First-principles data

[GLLB-SC] ScGaAl2N4 (Cmmm, No. 65): theoretical smallest direct gap = 4.212 eV
[HSE06] CaZn5O6 (C222, No. 21): theoretical smallest direct gap = 2.895 eV
[LDA] InAl3P2As2 (R3m, No. 160), at 2 GPa: theoretical smallest direct gap = 1.744 eV
[HSE12] MgZnCd5Te7 (Cm, No. 8): theoretical smallest direct gap = 2.064 eV
[PBEsol+D3(BJ)] 2H-SiC (P63mc), +1.6% uniaxial strain along [1-100]: theoretical smallest direct gap = 3.748 eV; vs expt.: unstrained SiC (3C, F-43m): smallest direct gap = 6.0 eV (298 K)
[r2SCAN+rVV10] Sn2PtS3Se3 (P3m1): theoretical smallest direct gap = 1.435 eV
[DD-RSH-CAM] InSCl (P2_1/m, No. 11): theoretical smallest direct gap = 4.417 eV
[HSE06] Be4SO3 (Amm2, No. 38), -2% biaxial strain in the (001) plane: theoretical smallest direct gap = 4.043 eV
[r2SCAN+rVV10] 2H-WSe2 (P6_3/mmc, No. 194), +3% uniaxial strain along [11-20]: theoretical smallest direct gap = 1.444 eV; vs expt.: unstrained WSe2 (P63/mmc): smallest direct gap = 1.62 eV (spectroscopic ellipsometry)
[DD-RSH-CAM] ilmenite-type CaSnO3, +2% biaxial strain in the (0001) plane: theoretical smallest direct gap = 6.179 eV
[CAM-B3LYP] AcAgOSe (P4/nmm): theoretical smallest direct gap = 4.554 eV
[HISS] Na6S2Se (I4/mmm, No. 139): theoretical smallest direct gap = 3.698 eV